r2SCAN meta-GGA predicts that IrPtNi3Al5 (P4mm) has an energy of formation of -0.8 eV/atom.
PET-OMat-S (machine-learned potential) predicts that K2PtCl6-type Br6MoRb2 has an energy of formation of -1.3 eV/atom.
SevenNet-0 (machine-learned potential) gives AgSr5 (P4/mmm, No. 123) an energy of formation of -0.1 eV/atom.
MACE-MPA-0 (machine-learned potential) predicts that Pt3Ta (I4/mmm, No. 139) has an energy of formation of -0.7 eV/atom.
DFT (PBEsol) gives Br2I4K2Zr (I4/m, No. 87) an energy of formation of -1.5 eV/atom.
r2SCAN meta-GGA predicts that AuCuInZr (F-43m, No. 216) has an energy of formation of -0.4 eV/atom.
PET-OMat-S (machine-learned potential) gives Pd4In3Sn2 (C2/m) an energy of formation of -0.4 eV/atom.
mBEEF gives Pd6Se (R-3m, No. 166) an energy of formation of 0.0 eV/atom.
rVV10 predicts that MnSe2Te4W2 (P3m1, No. 156) (remark: not the ground state) has an energy of formation of -0.1 eV/atom.
Experimentally, Al3Zr5 (I4/mcm) has a formation enthalpy of -384 kJ/mol (Knudsen effusion). DFT (PBEsol) predicts that Al3Zr5 (I4/mcm, No. 140) has an energy of formation of -0.4 eV/atom.
DFT (PBEsol) predicts that Cd5HgSTe5 (Pmm2, No. 25) has an energy of formation of -0.4 eV/atom.
HSE06 hybrid DFT predicts that Fe2InN (P6_3/mmc, No. 194) (remark: doubtful: it includes the strain energy of another functional's geometry) has an energy of formation of 0.4 eV/atom.
In experiments on H4NI (Fm-3m), the formation enthalpy is -201.4 kJ/mol (298 K). DFT-LDA gives H4NI (P4/nmm) an energy of formation of -0.8 eV/atom.
r2SCAN meta-GGA gives Ge4PbSn (P3m1, No. 156) an energy of formation of 0.1 eV/atom.
HSE06 hybrid DFT gives As4La5Sb (I4/mmm, No. 139) (remark: doubtful: it includes the strain energy of another functional's geometry) an energy of formation of -1.8 eV/atom.
WC gives Mg2O3Ta (P-3m1, No. 164) (remark: doubtful: it includes the strain energy of another functional's geometry) an energy of formation of -2.3 eV/atom.
DFT-LDA predicts that BeMgSe2 (P3m1, No. 156) has an energy of formation of -0.9 eV/atom.
HSE06 hybrid DFT gives CdMg2MnSeTe3 (Pm, No. 6) (remark: not the ground state) an energy of formation of -0.9 eV/atom.
r2SCAN meta-GGA predicts that Ag2MgO2Se2Sr2 (I4/mmm, No. 139) has an energy of formation of -1.9 eV/atom.
MACE-MPA-0 (machine-learned potential) predicts that YS2 (P42/mnm) has an energy of formation of -1.3 eV/atom.
r2SCAN meta-GGA predicts that Ta3Hf3GeSi2 (P-62m) has an energy of formation of -0.4 eV/atom.
DFT (PBEsol) gives AuCuPd2Sn4 (P-3m1, No. 164) an energy of formation of -0.4 eV/atom.
r2SCAN meta-GGA predicts that Cu4Pb5Y2 (I4/mmm, No. 139) has an energy of formation of -0.1 eV/atom.
PET-OMat-S (machine-learned potential) gives AlGa2P3 (F222, No. 22) an energy of formation of 0.0 eV/atom.